Calculated properties

When Bi2Te2S [R-3m, #166] is calculated with r2SCAN+rVV10, the phonon thermal conductivity κ_ph in the direction where it is highest, from the Boltzmann equation with r2SCAN at room temperature is 2.88 W/(m K). When HgBeS2 [I-42d] is calculated with HSE, the calculated band gap is 2.53 eV. We ran r²SCAN on Ta4Ni2N [Fd-3m] and found that its atomic volume is 13.7 A^3/atom. When LaBO3 [Pnma] (temperature: 300) is calculated with Boltzmann equation in PET-MAD, on a structure that the potential relaxed and DFT didn't, the mean lattice thermal conductivity κ_L at room temperature (BTE, machine learning potential) is 3.32 W/(m K), the MLIP-BTE lattice thermal conductivity κ_L in the best-conducting direction at room temperature is 3.60 W/(m K), the lattice thermal conductivity along the least conductive direction at room temperature (BTE, machine-learned potential) is 3.05 W/(m K), the κ_ph anisotropy ratio (max/min, 300 K, MLFF + BTE) is 1.18, the mean phonon thermal conductivity κ_ph at room temperature for isotopically pure material (Boltzmann transport, machine-learned force field) is 3.58 W/(m K) and the MLIP-BTE average phonon linewidth normalized by frequency at room temperature is 2.51 %. We ran r²SCAN on SrCaSn [Pnma] and found that its net spin moment is 0.00 Bohr magnetons per atom. When MgGa2SiN4 [I-42m] is calculated with r²SCAN, the phonon thermal conductivity κ_ph in the direction where it is highest, from the Boltzmann equation with r2SCAN at room temperature is 88.93 W/(m K) and the r2SCAN gain in phonon thermal conductivity at room temperature with all elements monoisotopic is 6.9 %. When Ga2TeS [P3m1] is calculated with vdW-DF-cx, the atomic volume is 30.9 A^3/atom. We ran r²SCAN on ErCu2Ga2 [I4/mmm, #139] (spin-orbit: if heavy) and found that its r2SCAN square-wire resistivity ρ (w = 8 nm, T = 300 K, any SOC correction included) is 21.3 μΩ cm. When EuY2O4 [Fd-3m] is calculated with Slack's formula on r2SCAN's elastic constants, the lattice thermal conductivity estimated with the Slack equation at room temperature is 3.3 W/(m K). When LiTaO2 [P6_3/mmc, #194] is calculated with r2SCANh, the calculated E_g (direct) is 2.69 eV, the ρ_calc is 9.69 g/cm³ and the decomposition energy ΔE_d (compound minus competing phases) is -34 meV per atom. In the lab, MgTiO3 (R-3) shows a volume of 10.25 Å³/atom (diffraction). When geikielite (magnesium titanate) [R-3, #148] is calculated with HSE, the atomic volume is 10.2 A^3/atom. When a (012)-oriented Nb8Fe surface [Fmmm, #69] (without spin polarization) is calculated with r²SCAN, the work function Φ is 3.59 eV. We ran r2SCAN+D4 on Li2LaGa4 [R-3m, #166] and found that its atomic volume is 18.6 A^3/atom. We ran r²SCAN on a (111)-oriented L12 trinickel silicide surface (without spin polarization) and found that its work function Φ is 5.08 eV. We ran r²SCAN on a (20-1)-oriented V5Te8 surface [C2/m, #12] and found that its work function Φ is 4.51 eV. We ran r²SCAN on Ti4N5 [I4/m, #87] and found that its G-modulus is 168 GPa and its Young's modulus (Y) is 408 GPa.